Simulation summary

| Crystal | Symmetry | Case | Method | Remark | Result | observed |
|---|---|---|---|---|---|---|
| Mg3SnSe4 | I-42m | copper on the tin site, 1 in 5 | AM05 | - | theoretical widest gap near the Fermi level 1.299 eV; theoretical gap between filled and empty levels 0.000 eV | - |
| Cd5Zn5S8Se2 | Cm | - | LDA | - | theoretical widest gap near the Fermi level 0.869 eV; theoretical gap between filled and empty levels 0.869 eV | - |
| Ga2AlSb3 | Pmm2 | - | r2SCAN+D3(BJ)+SOC | - | theoretical widest gap near the Fermi level 0.540 eV; theoretical gap between filled and empty levels 0.540 eV | - |
| GeSi5 | C2 | - | SCAN | - | theoretical widest gap near the Fermi level 0.712 eV; theoretical gap between filled and empty levels 0.712 eV | - |
| post-perovskite MgGeO3 | - | sulfur on the oxygen site (4-fold site), 1 in 18 | evGW@r2SCAN | - | theoretical widest gap near the Fermi level 4.189 eV; theoretical gap between filled and empty levels 4.189 eV | undoped MgGeO3 (Pbca): optical gap 5.68 eV (polycrystal, 295 K, diffuse reflectance) |
| BaCaSn2O6 | Pmn21 | neutral O vacancy (site 2 of 4), 40-atom cell | r2SCAN | - | theoretical widest gap near the Fermi level 1.250 eV; theoretical gap between filled and empty levels 1.250 eV | - |
| HfSnO4 | P-421m | Ga substituting for Sn, 1 in 4 | RS-DDH | - | theoretical widest gap near the Fermi level 4.009 eV; theoretical gap between filled and empty levels 0.839 eV; largest spin moment on one atom 0.210 μB | - |
| tetragonal rutile SnO2 | - | sodium on the tin site, 12.5% Na | DD-r2SCANH | doubtful | theoretical widest gap near the Fermi level 0.990 eV | SnO2 (P42/mnm): band gap 3.6 eV (n-type) |
| CuGa3As2Te2 | P-4m2 | sulfur on the arsenic site, 1 in 8 | HSE06 | - | theoretical widest gap near the Fermi level 0.606 eV; theoretical gap between filled and empty levels 0.000 eV | - |
| Cd3SeTe2 | Cm | neutral vacant selenium site (site 2 of 2), 36-atom cell | HSE06 | - | theoretical widest gap near the Fermi level 1.759 eV; theoretical gap between filled and empty levels 1.759 eV | - |
| gamma-Mg2GeO4 | - | phosphorus on the germanium site, 1 in 8 | HSE06 | - | theoretical widest gap near the Fermi level 4.982 eV; theoretical gap between filled and empty levels 0.000 eV | Mg2GeO4 (spinel, Fd-3m): optical gap 5.1 eV (film, spectroscopic ellipsometry) |
| BaFeO6I | P312 | neutral barium interstitial, 27-atom cell | HSE06 | not the ground state; doubtful | theoretical widest gap near the Fermi level 0.887 eV | - |
| Sb6S4Te5 | - | nanosheet | HSE12 | - | theoretical widest gap near the Fermi level 1.242 eV; theoretical gap between filled and empty levels 1.242 eV | - |
| Cd3ZnSe2Te2 | Amm2 | neutral vacant selenium site (next to 2 Cd and 2 Zn), 32-atom cell | HSE06 | - | theoretical widest gap near the Fermi level 1.647 eV; theoretical gap between filled and empty levels 1.647 eV | - |
| Cd2Zn5S7 | R3m | nitrogen on the sulfur site (site 5 of 7), 1 in 21 | PBEsol | doubtful: the moment doesn't fit the electron count, so bands are partly filled on this k-mesh | theoretical widest gap near the Fermi level 1.353 eV; theoretical gap between filled and empty levels 0.000 eV | - |
| SrHgGeSe4 | Ama2 | - | PBEsol | - | theoretical widest gap near the Fermi level 1.113 eV; theoretical gap between filled and empty levels 1.113 eV | optical gap 2.42 eV (at an unstated temperature) |
| Zn2Sn2NAs3 | C2 | germanium on the arsenic site (site 1 of 2), 1 in 12 | HSE12 | - | theoretical widest gap near the Fermi level 0.316 eV; theoretical gap between filled and empty levels 0.316 eV; net spin moment of the cell 1 μB; largest spin moment on one atom 0.270 μB | - |
| Sc4C3 | I-43d | bismuth on the scandium site, 1 in 16 | PBE0 | - | theoretical widest gap near the Fermi level 1.905 eV; theoretical gap between filled and empty levels 1.905 eV | - |
| NbCl3Br | C2/m | neutral bromine-on-chlorine antisite defect (2-fold site), 30-atom cell | LDA | - | theoretical widest gap near the Fermi level 0.890 eV; theoretical gap between filled and empty levels 0.890 eV | - |
| monoclinic WO3 | P21/c | nickel on the tungsten site (site 2 of 2), 1 in 8 | DD-r2SCANH | - | theoretical widest gap near the Fermi level 1.984 eV; theoretical gap between filled and empty levels 1.984 eV; net spin moment of the cell 2 μB; largest spin moment on one atom 0.980 μB | undoped WO3 (P21/c): band gap 2.6 eV |
| davemaoite (CaSiO3) | Pm-3m | boron on the silicon site, 1 in 8 | HSE06 | - | theoretical widest gap near the Fermi level 5.461 eV; theoretical gap between filled and empty levels 0.000 eV | - |
| BaSi2-type BaGe2 | - | - | revM11 | - | theoretical widest gap near the Fermi level 5.064 eV; theoretical gap between filled and empty levels 5.064 eV | band gap 1.0 eV (orthorhombic) |
| Ra2CdBi2 | C2/c | indium on the cadmium site, 1 in 6 | r2SCAN | - | theoretical widest gap near the Fermi level 0.461 eV; theoretical gap between filled and empty levels 0.000 eV | - |
| Mg2ZrO4 | C2/m | neutral vacant oxygen site (next to 2 Mg and 2 Zr), 42-atom cell | HISS | - | theoretical widest gap near the Fermi level 3.555 eV; theoretical gap between filled and empty levels 2.604 eV | - |
| SrZnO2 | Pna21 | nitrogen on the oxygen site (site 1 of 2), 1 in 16 | B3LYP | doubtful: it relaxed to a cell whose proportions differ from the given one's by over 8% | theoretical widest gap near the Fermi level 2.653 eV; theoretical gap between filled and empty levels 2.653 eV; net spin moment of the cell 1 μB; largest spin moment on one atom 0.708 μB | SrZnO2 (Pnma): band gap 3.95 eV (nanostructure, optical absorption edge) |
| Hf3N2O3 | Cmc21 | - | HSE06 | - | theoretical widest gap near the Fermi level 4.570 eV; theoretical gap between filled and empty levels 4.570 eV | - |
| Ga6Al2NP7 | Pm | - | DD-r2SCANH | - | theoretical widest gap near the Fermi level 1.659 eV; theoretical gap between filled and empty levels 1.659 eV | - |
| La4LuScO9 | Cm | chlorine on the oxygen site (site 1 of 9), 1 in 18 | r2SCAN | - | theoretical widest gap near the Fermi level 3.064 eV; theoretical gap between filled and empty levels 0.884 eV | - |
| Cs2SbOF5 | I4mm | neutral vacant cesium site, 36-atom cell | PBEsol | - | theoretical widest gap near the Fermi level 3.324 eV; theoretical gap between filled and empty levels 0.000 eV | - |
| orthorhombic CuGeO3 | - | bromine on the oxygen site (3-fold site), 1 in 18 | LC-ωPBE | not the ground state; doubtful | theoretical widest gap near the Fermi level 4.721 eV | undoped CuGeO3 (orthorhombic chain germanate, Pmma): band gap 3.5 eV (optical absorption) |
| BaAu2SiSe4 | I222 | - | HISS | - | theoretical widest gap near the Fermi level 1.871 eV; theoretical gap between filled and empty levels 1.871 eV | - |
| chalcopyrite CuAlTe2 | - | - | HSE06 | - | theoretical widest gap near the Fermi level 2.184 eV; theoretical gap between filled and empty levels 2.184 eV | band gap 2.18 eV (single crystal, 80 K, absorption edge from transmission and reflection) |